First-principles data

rigid-ion Morse (force field) predicts that TiO2 (P6422) has a cell volume per atom of 19.2 A^3/atom. In the lab, TiO2 (P42/mnm) shows a volume of 10.40 Å³/atom (diffraction).
PET-MAD-S 1.6 (machine-learned potential) predicts that m-hafnium(IV) oxide (at 6 GPa) has a cell volume per atom of 11.2 A^3/atom. Experiment gives HfO2 (P21/c) at ambient pressure a volume of 11.53 Å³/atom (diffraction).
SevenNet-0 (machine-learned potential) gives EuSrO2 (P4/mmm) a cell volume per atom of 17.0 A^3/atom.
rigid-ion Morse (force field) gives Ba3ZrTi2O9 (Pmm2) (-0.8% uniaxial strain along [010]) (remark: doubtful) a cell volume per atom of 13.5 A^3/atom.
r2SCAN+D4 gives L12 Ag3In a cell volume per atom of 18.1 A^3/atom. As measured, it has a volume of 17.79 Å³/atom (diffraction).
PBE+D3 predicts that SnSe2 (I-42d) has a cell volume per atom of 31.3 A^3/atom. Experiment gives SnSe2 (P-3m1) a volume of 25.64 Å³/atom (diffraction).
PBEsol predicts that InAlAsSb (P3m1) has a cell volume per atom of 28.8 A^3/atom.
PBEsol gives BeHfSi (P6_3/mmc) a cell volume per atom of 13.8 A^3/atom.